Simulation summary

Q: What does DFT-r2SCAN give for Ag2LiGaF6 in Fm-3m (on the lattice of K2LiGaF6)?
A: The lowest zone-centre optic mode frequency (negative when imaginary) is -98.63 cm⁻¹, the average ε<sub>∞</sub> is 2.635, the directionally averaged long-wavelength refractive index is 1.623 and the optical birefringence (extraordinary minus ordinary) is 0.000.

Task: estimate the DFT-PBEsol result for hexagonal ScNb<sub>2</sub>B<sub>6</sub> in P6/mmm, hexagonal.
Answer: average volume per atom 9.2 Å³ per atom

Q: What does DFT-r2SCAN give for rhombohedral LaBiO<sub>3</sub> in R-3, rhombohedral?
A: The lattice parameter a is 6.328 Å, the c is 14.96 Å, the ρ<sub>calc</sub> is 7.604 g/cm^3 and the average distance from each atom to its closest neighbor is 2.225 Å.

Task: estimate the DSH result for InAl2N3 in Cmc21.
Answer: calculated energy gap 3.98 eV

Q: What does EV93 give for GeGaSbSe in P3m1?
A: The conduction-band effective mass is 0.18 m0.

Task: estimate the MACE-MPA-0+D3(BJ) (machine-learned potential) result for tetragonal AgScS<sub>2</sub> in P-4m2, tetragonal.
Answer: elastic stiffness constant C<sub>11</sub> 84.51 GPa, elastic stiffness constant C<sub>12</sub> 49.67 GPa, elastic stiffness constant C<sub>13</sub> 53.56 GPa, elastic stiffness constant C<sub>33</sub> 54.61 GPa and elastic stiffness constant C<sub>44</sub> -27.13 GPa

Task: estimate the rVV10 result for monoclinic BiIn<sub>2</sub>SbTe<sub>6</sub> in Cm, monoclinic (+4.5% shear strain between [100] and [010]) (remark: doubtful: the k-mesh, or the interpolation on it, may be too coarse).
Answer: electronic DOS in a window of about ±0.2 eV centered on the Fermi energy 0.176 states/eV per atom

Experimentally, LuTiSi (P4/nmm) has a = 3.974 Å (powder X-ray diffraction).
Task: estimate the DFT-r2SCAN result for tetragonal LuTiSi in P4/nmm, tetragonal.
Answer: ρ<sub>calc</sub> 7.166 g/cm^3, average distance from each atom to its closest neighbor 2.763 Å, lattice parameter a 3.971 Å, c 7.373 Å and average distance from the Si site to its 9 nearest neighbors 2.821 Å

Task: estimate the GAM result for monoclinic In<sub>2</sub>Ge<sub>2</sub>O<sub>7</sub> (+0.5% biaxial strain in the (001) plane).
Answer: E<sub>strained</sub> − E<sub>unstrained</sub> 0.256 meV/atom and average in-plane normal stress (+ tensile, − compressive) 0.866 GPa

Task: estimate the GFN1-xTB (tight binding) result for rhombohedral Pb<sub>4</sub>SSe<sub>2</sub>Te in R3m, rhombohedral (at 2 GPa).
Answer: lowest zone-centre optic mode frequency (negative when imaginary) 26.86 cm⁻¹

In the lab, CaF2 (Fm-3m) shows a smallest direct gap of 12.1 eV (far-UV reflectance).
Task: estimate the DFT-HSE06 result for cubic CaF<sub>2</sub> in Fm-3m, cubic.
Answer: calculated lowest direct band-gap energy E<sub>dir</sub> 9.717 eV

Task: estimate the vdW-DF-cx result for Ca2PtGaN in P4/mmm (remark: without LO-TO splitting).
Answer: maximum zone-center phonon frequency (no LO-TO splitting) 719 cm⁻¹

Task: estimate the optPBE-vdW result for tetragonal Ge<sub>3</sub>C in P-4m2, tetragonal.
Answer: electronic DOS in a window of about ±0.2 eV centered on the Fermi energy 0.098 states/eV per atom, Hill shear modulus 62.42 GPa, VRH-averaged elastic modulus E 150.7 GPa, elastic stiffness constant C<sub>11</sub> 163.8 GPa, elastic stiffness constant C<sub>12</sub> 40.74 GPa and elastic stiffness constant C<sub>13</sub> 50.43 GPa

Task: estimate the optB86b-vdW result for TaRhCoZn in I-4m2.
Answer: average volume per atom 13.7 Å³ per atom

Task: estimate the DFT-PBEsol result for tetragonal Sn<sub>4</sub>CdTe<sub>5</sub> in I4, tetragonal (on the lattice of Sn4GeTe5).
Answer: lowest zone-centre optic mode frequency (negative when imaginary) 14.42 cm⁻¹

Q: What does DFT-PBEsol give for NiSiP2 in P-4m2?
A: The elastic stiffness constant C<sub>13</sub> is 107.7 GPa, the elastic stiffness constant C<sub>33</sub> is 194.1 GPa, the elastic stiffness constant C<sub>44</sub> is 50.82 GPa, the unscreened plasma energy averaged over polarisation directions is 4.404 eV, the ħω_p,ab is 4.642 eV and the c-axis Drude plasma frequency is 3.884 eV.

Q: What does DFT-r2SCAN give for rhombohedral V<sub>2</sub>WC<sub>2</sub> in R3m, rhombohedral?
A: The ρ<sub>calc</sub> is 9.763 g/cm^3, the average distance from each atom to its closest neighbor is 2.059 Å, the lattice parameter a is 2.946 Å, the c is 21.03 Å and the average distance from the V site to its first coordination shell is 2.066 Å.

Q: What does rVV10 give for 2H-WTe<sub>2</sub> in P6<sub>3</sub>/mmc, hexagonal (+1.6% uniaxial strain along [0001], other dimensions held)?
A: The E<sub>strained</sub> − E<sub>unstrained</sub> is 0.985 meV/atom and the uniaxial stress σ (positive in tension) is 0.715 GPa.

Q: What does r²SCAN+rVV10 give for B6P5N in P-62m?
A: The ρ<sub>calc</sub> is 2.015 g/cm^3, the average distance from each atom to its closest neighbor is 1.719 Å, the lattice parameter a is 5.361 Å, the c is 7.739 Å, the mean bond length at the N site for 3-fold coordination is 1.503 Å and the mean bond length at the P site for 3-fold coordination is 1.850 Å.

Q: What does DFT-HSE06 give for monoclinic Cs<sub>4</sub>MoWO<sub>4</sub>S<sub>4</sub> in C2, monoclinic?
A: The highest Γ-point phonon frequency of the simulation cell is 922.4 cm⁻¹ and the E<sub>mix</sub> (ref. Cs<sub>2</sub>MoO<sub>2</sub>S<sub>2</sub> and Cs<sub>2</sub>WO<sub>2</sub>S<sub>2</sub>, both C2/c) is 0.031 meV/atom.

Q: What does DFT-PBEsol give for CdAl4P4Se in R3m?
A: The bulk modulus K is 79 GPa.

Task: estimate the PET-OMat-S+D3(BJ) (machine-learned potential) result for orthorhombic Sr<sub>3</sub>CaSe<sub>4</sub> in Cmmm, orthorhombic.
Answer: enthalpy of formation -2.10 eV atom⁻¹

Task: estimate the DFT-HSE06 result for orthorhombic CsTlSiCl<sub>5</sub>Br in Imm2, orthorhombic (on the lattice of CsTlGeCl5Br) (remark: without LO-TO splitting).
Answer: maximum zone-center phonon frequency (no LO-TO splitting) 418 cm⁻¹

Q: What does DFT-r2SCAN give for monoclinic NaLi<sub>3</sub>Sr<sub>2</sub>S<sub>4</sub> in Cm, monoclinic?
A: The static dielectric constant ε<sub>0</sub> is 9.2.